{"formula": "V4ZnC2S", "sg": "No. 187", "case": "(11-20)-oriented surface, 4.5 Å thick", "xc": "r2SCAN+D3(BJ)-ATM", "electronic density of states near the Fermi level (within about 0.2 eV) [states/eV per atom]": 0.564}
{"formula": "TiS3", "sg": "No. 11", "case": "bismuth-for-titanium substitution (Bi_Ti), 1/8 substitution", "xc": "DFT (LDA)", "remark": "doubtful", "net spin magnetic moment per cell [μ_B]": 0.281, "largest single-site spin moment (m_max) [μ_B]": 0.020}
{"formula": "NaBrF2", "sg": "P63/mmc", "case": "Te substituting for Br, 1 in 8", "xc": "Hartree-Fock", "largest single-site spin moment (m_max) [μ_B]": 0.795}
{"formula": "RuIn3", "case": "(100) film, about 7 Å thick, with Cd for the outermost In", "xc": "HSEsol+SOC", "theoretical VBM–CBM gap [eV]": 0.00}
{"formula": "CdZn2S3", "sg": "No. 44", "case": "(1 0 0)-oriented surface, 5.8 Å thick", "xc": "DFT-r2SCAN", "electron affinity (EA) [eV]": 3.59}
{"formula": "Sc2FeC2", "sg": "No. 12", "xc": "DFT-r2SCAN", "electronic density of states near the Fermi level (within about 0.2 eV) [states/eV per atom]": 0.466, "degree of spin polarisation around EF [%]": -27.57, "largest single-site spin moment (m_max) [μ_B]": 1.803}
{"formula": "Zr3NbC2N2", "sg": "No. 166", "case": "tungsten-for-niobium substitution (W_Nb), 1/4 substitution", "xc": "DFT-r2SCAN", "lattice parameter a [Å]": 3.240, "lattice parameter c [Å]": 31.71, "average distance from the dopant site to its 6 nearest neighbors [Å]": 2.237, "volumetric strain based on volume per atom [%]": -0.691}
{"formula": "CaCo2As2", "sg": "No. 129", "case": "(1 0 0)-oriented surface, 8.1 Å thick", "xc": "PBEsol+DMFT", "highest long-lived on-site d-electron moment in the paramagnetic (PM) phase [μ_B]": 0.484, "highest instantaneous on-site magnetic moment of the d electrons [μ_B]": 1.465, "quasiparticle mass enhancement factor m*/mb": 1.544}
{"formula": "RuCo8S8", "sg": "No. 139", "case": "tellurium-for-sulfur substitution (Te_S) (4-fold site), 1/16 substitution", "xc": "DFT-r2SCAN", "electronic density of states near the Fermi level (within about 0.4 eV) [states/eV per atom]": 0.508}
{"formula": "YRhAu2", "sg": "No. 123", "case": "neutral vacancy on the yttrium sublattice (V_Y), 32-atom cell, chemical potentials of the pure elements", "xc": "DFT-PBEsol", "formation energy [eV]": 4.16}
{"formula": "Mg2VI6", "sg": "No. 162", "case": "neutral interstitial fluorine atom (F_i), calculated in a cell of 27 atoms", "xc": "r2SCAN+D3(BJ)", "theoretical largest Eg near the Fermi energy [eV]": 1.992, "theoretical highest occupied to lowest unoccupied eigenvalue gap [eV]": 0.000}
{"formula": "ordered SrMg1.5Cd0.5SbBi", "sg": "No. 8", "xc": "DFT-HSE06", "theoretical VBM–CBM gap [eV]": 1.21}
{"formula": "HfNbVMoO6", "sg": "No. 146", "xc": "SevenNet-0 (machine-learned potential)", "C44 [GPa]": 48.92, "frequency of the highest optical mode at Γ in the computed cell [cm⁻¹]": 485.6, "νH": 0.370, "polycrystalline P-wave velocity [km s⁻¹]": 5.167, "transverse elastic wave velocity in the polycrystal [km s⁻¹]": 2.345, "Debye temperature ΘD from the average sound velocity [K]": 342.3}
{"formula": "LaScO3", "sg": "R-3", "xc": "DFT (LDA)", "volume per atom [Å³/atom]": 13.7, "lab value": "LaScO3 (Pnma): volume = 13.31 Å³/atom (diffraction)"}
{"formula": "HfTi6SiC4", "sg": "No. 187", "case": "silver-for-titanium substitution (Ag_Ti) (site 2 of 3), 1/24 substitution", "xc": "DFT-HSE06", "substitution energy E_sub [eV]": 3.44}
{"formula": "Rb2AgCoCl6", "sg": "Fm-3m", "case": "Sn substituting for Co, 1 in 4", "xc": "HISS", "theoretical largest Eg near the Fermi energy [eV]": 1.904, "theoretical highest occupied to lowest unoccupied eigenvalue gap [eV]": 0.000, "net spin magnetic moment per cell [μ_B]": 7, "largest single-site spin moment (m_max) [μ_B]": 2.717}
{"formula": "FeCo7Ni4", "sg": "No. 8", "case": "manganese-for-nickel substitution (Mn_Ni) (next to 3 Co, 2 Fe and 7 Ni), 1/12 substitution", "xc": "DFT-PBEsol", "lattice parameter a [Å]": 12.81, "lattice parameter b [Å]": 2.456, "lattice parameter c [Å]": 8.025, "average distance from the dopant site to its 12 nearest neighbors [Å]": 2.478, "volumetric strain based on volume per atom [%]": 0.432}
{"formula": "Bi2Sb4Se3Te6", "sg": "No. 156", "case": "neutral vacancy on the bismuth sublattice (V_Bi) (next to 3 Se and 3 Te), 45-atom cell, chemical potentials of the pure elements", "xc": "HSE06+D3(BJ)", "remark": "doubtful: it includes the strain energy of another functional's geometry", "formation energy [eV]": 2.97}
{"formula": "HfSSe", "sg": "No. 156", "case": "neutral sulfur interstitial (S_i), calculated in a cell of 45 atoms", "xc": "r2SCAN+D3(BJ)", "max. displacement of host atoms [Å]": 1.056}
{"formula": "Fr2MnCl4", "sg": "I4/mmm", "case": "O substituting for Cl (next to 2 Mn), 1 in 16", "xc": "DSH", "theoretical largest Eg near the Fermi energy [eV]": 5.125, "theoretical highest occupied to lowest unoccupied eigenvalue gap [eV]": 5.125, "net spin magnetic moment per cell [μ_B]": 1, "largest single-site spin moment (m_max) [μ_B]": 4.665}
{"formula": "V4Ga3Si5", "sg": "No. 1", "xc": "DFT-r2SCAN", "enthalpy of formation [eV per atom]": -0.12}
{"formula": "In10AlGaP12", "sg": "No. 8", "xc": "DFT-HSE06", "enthalpy of formation [eV per atom]": -0.36}
{"formula": "ordered In0.8Al0.2P0.2As0.8", "sg": "No. 119", "case": "(1 0 0)-oriented surface, 8.4 Å thick", "xc": "DFT-r2SCAN", "surface energy per unit area [J m⁻²]": 0.64}
{"formula": "RaSrHfSnO6", "sg": "No. 216", "case": "lanthanum-for-radium substitution (La_Ra), 1/4 substitution", "xc": "vdW-DF2", "remark": "doubtful: the cell's symmetry or starting geometry may have kept it from a lower structure", "substitution energy E_sub [eV]": 0.04}